First-principles data

MACE-MPA-0 (machine-learned potential) run on Ca2CuNi3SiSn (P3m1, #156) finished: lowest optical phonon frequency at Γ (imaginary shown as negative) = 50.21 cm⁻¹
rev-vdW-DF2 run on Al2Cd2S2Se3 (P-3m1, #164), on the lattice of Mg2Al2S2Se3 finished: mh* (harmonic average over directions) = 0.413 m0
DFT (r2SCAN) run on TaV8Zr3 (R3m, #160) finished: calculated density = 7.427 g/cc, average distance from each atom to its closest neighbor = 2.675 angstrom, lattice parameter a = 5.074 angstrom, length of lattice vector c = 25.94 angstrom, mean distance between the vanadium site and the 6 closest atoms = 2.574 angstrom
DFT (r2SCAN) run on As3Fe2Ti2Zr2 (P1, #1) finished: electronic density of states near the Fermi level (within about 0.4 eV) = 0.604 states/eV per atom, total-energy difference E − E(ordered Amm2) = 22.87 meV atom⁻¹
PET-MAD-S 1.6 (machine-learned potential) run on BGa3InSb5 (R3m, #160) finished: mean atomic volume = 27.8 Å³ per atom
HISS run on RaCrS2 (P4/nmm) finished: largest on-site spin moment = 3.488 μB
OFR2 run on LaP2Sc (R-3m, #166) finished: heat of formation = -1.62 eV atom⁻¹
hybrid DFT (HSE06) run on CuSnSb2 (I-42d), +1.5% biaxial strain in the (001) plane, other dimensions held finished: calculated band-gap energy = 0.00 eV
hybrid DFT (HSE06) run on MoRh3Al2 (P4/mmm) finished: calculated band-gap energy = 0.00 eV
DFT-PBEsol run on InN6Sc5 (P2/m, #10) finished: electron effective mass = 0.25 m0
DFT-PBEsol run on IrSbTe (P2_1/c, #14) (remark: doubtful: two programs disagree under PBEsol) finished: heat of formation = -0.42 eV atom⁻¹
DD-r2SCANH run on C2H6N10O2 (P-1, #2) finished: calculated band-gap energy = 6.42 eV
DFT (r2SCAN) run on Te4Ti5 (I4/m, #87), -1% uniaxial strain along [110] finished: mean atomic volume = 21.6 Å³ per atom [lab value: unstrained Te4Ti5 (I4/m): volume 21.65 Å³/atom (diffraction)]
DFT (LDA) run on Ge3Ir2Pt5Si5 (R3m, #160) finished: electronic density of states near the Fermi level (within about 0.4 eV) = 0.462 states/eV per atom
BEEF-vdW run on BeHgZn2Te4 (R3m) finished: compression modulus = 40 GPa
DFT-PBEsol run on AgAu2Sn4 (R-3m) (remark: without LO-TO splitting) finished: highest optical phonon frequency at Γ = 163 cm⁻¹
rSCAN run on O4TiZr (Pmmm, #47), +2.4% uniaxial strain along [010] (remark: doubtful) finished: electron effective mass = 1.11 m0
HSEsol run on WSe2 (P-6m2), at 2 GPa finished: calculated min. direct gap = 1.987 eV [lab value: WSe2 (P63/mmc): smallest direct gap 1.69 eV (as the energy of the A exciton, extrapolated to 0 K, by reflectance contrast spectroscopy, on a flake 20 nm thick)]
TASK run on MgSe3Sr2 (P-3m1, #164), on the lattice of Sr2MgS3 finished: electron effective mass = 0.37 m0
hybrid DFT (HSE06) run on Ge4HfNi4Zr2 (Immm, #71), -0.5% uniaxial strain along [100] finished: electronic density of states near the Fermi level (within about 0.4 eV) = 0.298 states/eV per atom, E(ε) − E(0) = 0.282 meV atom⁻¹, longitudinal stress in uniaxial tension (+) or compression (−) = -1.220 GPa
DFT (r2SCAN) run on Ir3NiSi2 (Ibam) finished: electronic density of states near the Fermi level (within about 0.4 eV) = 0.601 states/eV per atom, total-energy difference E − E(ordered P-4m2) = 13.94 meV atom⁻¹
hybrid DFT (HSE06) run on Co2Cu3Pd2 (Imm2, #44), on the lattice of Co2Pd2Ni3 finished: electronic density of states near the Fermi level (within about 0.2 eV) = 0.285 states/eV per atom, spin polarization near the Fermi level = -29.35 %, largest on-site spin moment = 2.375 μB
DFT-PBEsol run on Ca4P2HBr (R-3m) finished: electron effective mass = 0.62 m0
DFT-PBEsol run on MnCo4In5 (P4/mmm) finished: net spin moment = 0.25 μB per atom
AM05 run on AsC2GaMn4 (P-6m2, #187), spins ferromagnetic finished: net spin moment = 0.81 μB per atom
WC run on Ge4Sc8Se3Te (R-3m, #166), on the lattice of Sc8Si4TeSe3 finished: electronic density of states near the Fermi level (within about 0.4 eV) = 0.257 states/eV per atom
hybrid DFT (HSE06) run on CoMo4Nb (F-43m, #216) (remark: not the ground state) finished: calculated band-gap energy = 0.00 eV
hybrid DFT (HSE06) run on Ag2MnSiSe4 (I-4) finished: largest on-site spin moment = 4.463 μB
vdW-DF-cx run on AuGa2PdZr2 (P3m1, #156), P3m1 order with 25% unlike pairs finished: electronic density of states near the Fermi level (within about 0.4 eV) = 0.545 states/eV per atom
hybrid DFT (HSE06) run on AsN5Sc6 (P31m, #157), +1% biaxial strain in the (0001) plane finished: calculated min. direct gap = 2.744 eV, E(ε) − E(0) = 1.354 meV atom⁻¹, average in-plane stress (σxx + σyy)/2 (tensile > 0) = 1.317 GPa
hybrid DFT (HSE06) run on As2Ga3N2Sb (Pm, #6) finished: calculated band-gap energy = 0.00 eV
DFT-PBEsol run on Pb3S4 (Pbam, #55) finished: heat of formation = -0.33 eV atom⁻¹